Calculated properties

With PET-MAD-S 1.6 (machine-learned potential), we obtain for HfZrSe4 (P-4m2) an average volume per atom of 24.2 Å^3/atom. With PBE, we obtain for Pb2FeNbO6 (P4/mmm) (+1% biaxial strain in the (100) plane) an average volume per atom of 13.2 Å^3/atom. Calculations on ZrNI (R-3m) (-0.5% biaxial strain in the (0001) plane) with PBE+D3(BJ) yield an average volume per atom of 20.5 Å^3/atom. Calculations on ordered HfSn0.5Si0.5O4 (I-4m2, No. 119) with SevenNet-l3i5 (machine-learned potential) yield an average volume per atom of 12.2 Å^3/atom. Calculations on 6H-ZnS (P63mc) (+1.6% biaxial strain in the (0001) plane) with PET-OMat-S (machine-learned potential) yield an average volume per atom of 20.7 Å^3/atom. In experiments on unstrained ZnS (10-layer polytype, P63mc), the volume is 19.76 Å³/atom (diffraction). With PBEsol, we obtain for zincblende SeZn (F-43m, No. 216) an average volume per atom of 22.4 Å^3/atom. As measured, it has a volume of 22.55 Å³/atom (diffraction). Calculations on CNbSiTa (R3m, No. 160) (under 2.5 GPa pressure) with r²SCAN yield an average volume per atom of 14.0 Å^3/atom. Calculations on O5V2 (I4/mmm, No. 139) with RPBE yield an average volume per atom of 15.8 Å^3/atom. Experimentally, O5V2 (Pmmn) has a volume of 12.91 Å³/atom (diffraction). Calculations on ordered Cd0.5Zn0.5Ga2O4 (F-43m, No. 216) with PBEsol yield an average volume per atom of 11.0 Å^3/atom. Calculations on Mg2O6SiZr (R3, No. 146) with SevenNet-0 (machine-learned potential) yield an average volume per atom of 10.4 Å^3/atom. With LDA, we obtain for BaPb3 (R-3m) (-1% uniaxial strain along [0001]) an average volume per atom of 31.2 Å^3/atom. Calculations on Ga2O6Zn3 (R3m, No. 160) with MACE-MPA-0 (machine-learned potential) yield an average volume per atom of 11.6 Å^3/atom.